Task: estimate the HSE06@PBE result for a sheet of delta-GaSe [P63mc] (3 layers).
Answer: calculated E_g 1.94 eV
Experimentally, GaSe (P63mc) has a band gap of 2.3 eV (film, 3 layers, 77 K, scanning tunnelling spectroscopy).

Task: estimate the HSE03 result for a (10-11)-oriented slab of TiO (titanium monoxide) (ca. 7 Å thick).
Answer: calculated E_g 0.00 eV

Task: estimate the B3PW91 result for Al2SbAs [P-4m2].
Answer: calculated E_g 1.93 eV

Q: What does DFT (PBE) give for Hf3ZrCN3(11-20) surface [R3m] (8.1 Å thick film)?
A: The calculated E_g is 0.00 eV.

Task: estimate the DFT (PBE) result for the (110) face of GaP (gallium phosphide) (5.8 Å thick film).
Answer: calculated E_g 0.40 eV
Experiment gives GaP (F-43m) a band gap of 2.3 eV (p-type).

Task: estimate the DFT (PBE) result for KBi4O6I [P6/mmm].
Answer: calculated E_g 1.93 eV

Task: estimate the HSE06@PBE result for a 2D sheet of 2H-tungsten disulfide [P63/mmc] (2-layer).
Answer: calculated E_g 1.97 eV
Experimentally, WS2 (P63/mmc) has a band gap of 2.19 eV (film, 2 layers, UPS and inverse photoemission).

Task: estimate the HSE06@PBE result for the (100) surface of Al3PAs2 [I-4m2] (10.0 Å film).
Answer: calculated E_g 1.54 eV

Task: estimate the hybrid DFT (HSE06) result for Au2SO4 [Fddd].
Answer: calculated E_g 2.29 eV

Task: estimate the HSEsol result for BaSr3Sn4O12 [Pmm2].
Answer: calculated E_g 3.07 eV

Q: What does PBE+D3(BJ) give for the (100) face of CuSbS2 (copper antimony disulfide) [Pnma] (12.0 Å thick film)?
A: The calculated E_g is 0.28 eV.
In the lab, bulk CuSbS2 (Pnma) shows a band gap of 1.4 eV (powder, diffuse reflectance).

Q: What does hybrid DFT (HSE06) give for a (110)-oriented slab of MnZnS2 (film thickness ~7 Å, {100}-oriented with respect to the parent cubic axes)?
A: The calculated E_g is 0.00 eV.